Simulation summary

[DFT (LDA)] aluminum arsenide, external pressure of 2 GPa: theoretical energy band gap = 1.51 eV; vs measured: AlAs (F-43m) at ambient pressure: band gap = 2.2 eV (0 K)
[LAK] Sn7Si in P-43m (remark: doubtful: so small a gap may close between the k-points): theoretical energy band gap = 0.03 eV
[LDA (VWN)] MoAl5 in P6322: theoretical energy band gap = 0.00 eV
[DFT-PBE] GaBNP in P3m1, +2.4% isotropic strain within the (0001) plane: theoretical energy band gap = 0.30 eV
[DFT (r2SCAN)] rhodium metal, external pressure of 20 GPa: theoretical energy band gap = 0.00 eV; vs measured: Rh (Fm-3m) at ambient pressure: band gap = 0 eV (a metal, no gap)
[DFT (r2SCAN)] AgLi in P4/nmm, SL with (m, n) = (2, 2): theoretical energy band gap = 0.00 eV
[DFT-PBEsol] Si2CSn in Fmm2: theoretical energy band gap = 0.00 eV
[MS2] Nb2ZrC in P6_3/mmc, cell parameters taken from TiNb2C: theoretical energy band gap = 0.00 eV
[HSE03] NiHfGe in F-43m, (001) in-plane biaxial strain of -3.6%, no out-of-plane cell relaxation: theoretical energy band gap = 0.59 eV
[DFT (r2SCAN)] C15 BiAu2: theoretical energy band gap = 0.00 eV; vs measured: band gap = 0 eV (a metal, no gap)
[DFT-PBE] GaInN2 in P3m1: theoretical energy band gap = 0.20 eV; vs measured: In0.5Ga0.5N (alloy, wurtzite, P63mc): band gap = 1.75 eV (film, 295 K, optical absorption)
[DFT-PBEsol] AgRhCu2 in P3m1: theoretical energy band gap = 0.00 eV